Computed values

hybrid DFT (HSE06) run on monoclinic Sr₂Ag₂Ge (C2/c), (010) surface, 11.9 Å thick finished: work function = 3.0 eV
hybrid DFT (HSE06) run on tetragonal V₄Al₃ (I4/mmm), (100) surface, 4.7 Å thick finished: work function = 3.5 eV
rev-vdW-DF2 run on MgY₂Ag, film with its surfaces parallel to the (110) planes, ca. 10 Å thick, outermost silver exchanged for cadmium finished: density of states within about 0.2 eV of the Fermi level = 1.210 states/eV per atom
DFT (r2SCAN) run on Ti2VPd9 (P4/mmm), neutral Pd vacancy (site 4 of 4), 48-atom cell finished: mean outward shift of the defect site's first shell of neighbours = -0.051 Å, largest shift of a host atom = 0.081 Å
DFT (PBEsol) run on tetragonal ordered Ge₀.₇₅Si₀.₂₅ (I4̄2d) finished: volume = 22 Å³ per atom
hybrid DFT (HSE06) run on tetragonal IrNi₂ (I4/mmm), (001) surface, 5.1 Å thick (remark: doubtful) finished: density of states within about 0.2 eV of the Fermi level = 1.248 states/eV per atom
DFT (r2SCAN) run on orthorhombic ordered CoAs₀.₂₅Sb₀.₇₅ (Pmm2), neutral cobalt antisite on the antimony site (site 2 of 3), 32-site supercell finished: density of states within about 0.4 eV of the Fermi level = 0.686 states/eV per atom, spin polarisation near the Fermi level = -11.92 %, net spin moment of the cell = 4.837 μB, largest spin moment on one atom = 2.176 μB
DFT (PBEsol) run on tetragonal Ti₂WSi₂ (P4/mbm) (remark: doubtful) finished: elastic constant C12 = 141.3 GPa
DFT (r2SCAN) run on monoclinic Hf₅Zr₂C₃N₄ (Cm), substitutional titanium on the zirconium site (next to 3 C and 3 N), site fraction 1/6 finished: density of states within about 0.4 eV of the Fermi level = 0.239 states/eV per atom
MACE-MPA-0 (machine-learned potential) run on monoclinic NbVAu₁₀ (C2/m) (remark: not the ground state) finished: bulk modulus = 135 GPa
r²SCAN+SOC run on BaIrPtGa2 (P4/nmm), (100) surface, 10.9 Å film finished: density of states within about 0.2 eV of the Fermi level = 0.487 states/eV per atom
DFT (r2SCAN) run on trigonal SrBi₂O₆ (P3̄1m) finished: onset of strong absorption (10 per μm) = 2.799 eV, reflectance at 589 nm = 16.14 %, refractive index at 589 nm = 2.341, extinction coefficient at 589 nm = 0.067, refractive index at 193 nm = 2.130, extinction coefficient at 193 nm = 0.591
DFT (LDA) run on cubic Ag₄BiSb (F4̄3m), substitutional tin on the bismuth site, site fraction 1/4 (remark: doubtful) finished: density of states within about 0.4 eV of the Fermi level = 0.377 states/eV per atom
DFT (r2SCAN) run on WMo4Si3 (I4/mcm), (101) surface, 8.7 Å film finished: density of states within about 0.2 eV of the Fermi level = 0.757 states/eV per atom
WC run on Zr7TaAu2C4As2 (Cm), far pair (remark: doubtful: it includes the strain energy of another functional's geometry) finished: interaction energy of the pair (negative for attraction) = 0.001 eV
EAM (force field) run on Fe4CoAl2 (R-3m), (0001) surface, 17.3 Å film finished: surface energy = 2.0 J/m²
PET-OMat-S (machine-learned potential) run on tetragonal CoPdSi (P4/nmm) (remark: without LO-TO splitting) finished: highest zone-center phonon frequency = 402 cm⁻¹
optPBE-vdW run on triclinic InSb₅Te₉ (P1), neutral vacant tellurium site (site 3 of 9), 30-atom simulation cell, with respect to the elemental phases (remark: doubtful: it includes the strain energy of another functional's geometry) finished: formation energy = 1.4 eV
AM05 run on tetragonal ordered Hf₀.₅Ti₀.₅O₂ (P4̄2₁m), substitutional chlorine on the oxygen site (next to 2 Hf and 1 Ti), site fraction 1/16 finished: net spin moment of the cell = 1 μB, largest spin moment on one atom = 0.348 μB
r²SCAN+SOC run on rhombohedral Sc₈Ge₃BiTe₄ (R3̄m), substitutional silicon on the germanium site, site fraction 1/6 (remark: doubtful: it includes the strain energy of another functional's geometry) finished: substitution energy = 0.4 eV
hybrid DFT (HSE06) run on tetragonal YPd₅Sn (P4/mmm), neutral palladium antisite on the tin site, 28-atom simulation cell, with respect to the elemental phases (remark: doubtful: it includes the strain energy of another functional's geometry) finished: formation energy = 3.2 eV
SevenNet-l3i5 (machine-learned potential) run on Sn2TiO4 (P42/mbc) finished: formation energy = -2.0 eV per atom
MACE-MPA-0+D3(BJ) (machine-learned potential) run on InAl4PSb4 (I-4), (100) surface, 4.8 Å film finished: surface energy = 0.9 J/m²
DFT (PBEsol) run on BaNb2O6 (Pbam), Pb substituting for Nb, 12.5% Pb finished: calculated widest gap near the Fermi level = 2.505 eV, calculated gap between filled and empty levels = 0.000 eV [experimental value: undoped BaNb2O6 (C2221): band gap 3.77 eV (powder, diffuse reflectance)]